First-principles data

Q: What does vdW-DF-cx give for the (11-20) surface of MgZn2Te3 (space group P3m1) (4.4 Å film)?
A: The IP is 5.58 eV.

Task: estimate the PBEsol result for the (010) surface of TiSnO4 (space group Cmmm) (13.3 Å film).
Answer: IP 7.33 eV

Q: What does PBE give for a thin (010)-oriented layer of SrCl2 (strontium chloride) (≈13 Å thick, Cl → F substitution at the outermost Cl sites)?
A: The IP is 6.49 eV.

Task: estimate the SCAN result for a freestanding sheet of Pb4SO3.
Answer: IP 4.36 eV

Q: What does HSE06@PBE give for an orthorhombic Au2LiKS2(010) slab (space group #38) (t_film = 14.7 Å) (remark: doubtful: the cells may differ in a second way, such as a distortion that only some of them made, so their differences needn't come from the stated change)?
A: The IP is 5.33 eV.

Q: What does PBE+D3(BJ) give for an ilmenite zinc metastannate(0001) slab (t_film = 4.8 Å)?
A: The IP is 6.89 eV.

Measurements on AlN (P63mc) find an ionisation energy of 9.5 eV (air-exposed epitaxial film, unchanged after sputter and anneal, synchrotron ARUPS).
Q: What does PBEsol+D3(BJ) give for a (10-10)-oriented surface of AlN (aluminum nitride) (t_film = 10.8 Å)?
A: The IP is 5.73 eV.

Task: estimate the HSE06+D3(BJ) result for a (11-20)-oriented surface of rhombohedral InGaZnO4 (IGZO) (space group #160) (t_film = 8.2 Å).
Answer: IP 7.12 eV

Q: What does r2SCAN give for the (001) surface of In2MoO6 (space group P42/mnm) (4.8 Å film)?
A: The IP is 5.36 eV.

Q: What does PBEsol give for a monoclinic AlIn2P2As(010) slab (space group #8) (t_film = 10.3 Å)?
A: The IP is 5.23 eV.

Task: estimate the PBEsol result for a trigonal In2TlP3(11-20) slab (space group #156) (t_film = 8.4 Å).
Answer: IP 5.14 eV

Task: estimate the rev-vdW-DF2 result for a matlockite-type BaFCl(100) slab (t_film = 11.1 Å).
Answer: IP 6.29 eV

Task: estimate the MS2 result for a HP3-silicon disulfide(110) slab (t_film = 13.3 Å).
Answer: IP 6.97 eV

Q: What does PBE give for a monoclinic ordered Sc0.75In0.25N(010) slab (space group #12) (t_film = 6.5 Å)?
A: The IP is 4.18 eV.

Task: estimate the PBE result for a fergusonite yttrium niobate(010) slab (t_film = 16.4 Å).
Answer: IP 7.05 eV

Task: estimate the PBEsol+D3(BJ) result for the neutral Te vacancy (V_Te) (site 1 of 3) in a sheet of ordered Sb2Se0.5Te2.5 (20-site supercell) (remark: doubtful).
Answer: IP 4.62 eV

Task: estimate the HSE06@PBE result for the (10-10) surface of MgLiP (space group P-62m) (22.7 Å film).
Answer: IP 4.29 eV

Q: What does optB88-vdW give for a freestanding sheet of trigonal MoSeTe (space group #156) (1 monolayer) (remark: doubtful)?
A: The IP is 5.74 eV.

Q: What does PBEsol give for a rhombohedral ordered InP0.5Sb0.5(11-20) slab (space group #160) (t_film = 6.6 Å)?
A: The IP is 4.87 eV.

Task: estimate the rev-vdW-DF2 result for a freestanding sheet of monoclinic As2Se3 (arsenic triselenide) (space group #12) (4L).
Answer: IP 5.21 eV

Task: estimate the PBEsol result for a trigonal Al2AsBi(11-20) slab (space group #156) (t_film = 8.5 Å).
Answer: IP 4.78 eV

Task: estimate the r2SCAN+rVV10 result for a freestanding sheet of Janus SnSSe (space group #156) (2L) (remark: doubtful).
Answer: IP 6.68 eV

Q: What does PBE+D2 give for a ferroelectric sodium nitrite(100) slab (t_film = 7.1 Å)?
A: The IP is 5.53 eV.

Measurements on SnSe (orthorhombic (GeS-type, Pnma)) find an ionisation energy of 4.92 eV ((100) face, XPS secondary cut-off).
Q: What does rev-vdW-DF2 give for a freestanding sheet of alpha-tin selenide (2L)?
A: The IP is 4.52 eV.

Task: estimate the PBEsol result for a substitutional Se impurity at the Te site (Se_Te) in a sheet of WTe2 (tungsten ditelluride) (1/24 substitution).
Answer: IP 4.75 eV

Q: What does MS2 give for a freestanding sheet of ordered CrCl1.5Br1.5 (remark: doubtful)?
A: The IP is 6.98 eV.

Experimentally, InSb (F-43m) has an ionisation energy of 4.77 eV.
Task: estimate the PBEsol+D3 result for a wurtzite indium antimonide(10-10) slab (space group #186) (t_film = 15.9 Å).
Answer: IP 4.53 eV

Task: estimate the LDA result for the (010) surface of B4N3P (space group Cm) (5.4 Å film).
Answer: IP 5.93 eV

Q: What does PBE give for the (11-20) surface of SiGe (space group P3m1) (5.9 Å film, hydrogen-capped)?
A: The IP is 4.45 eV.

Q: What does LDA give for the (110) surface of zinc-blende AlP (space group F-43m) (7.7 Å film)?
A: The IP is 5.83 eV.

Q: What does PBEsol give for a (100) film of InGaO3 (about 13 Å thick (on the ordered crystal's own axes), with Sc for the outermost In)?
A: The IP is 6.45 eV.

Q: What does r2SCAN+rVV10 give for a sheet of Sn2TeS2Se (space group Cm) (2 layers) (remark: doubtful)?
A: The IP is 5.72 eV.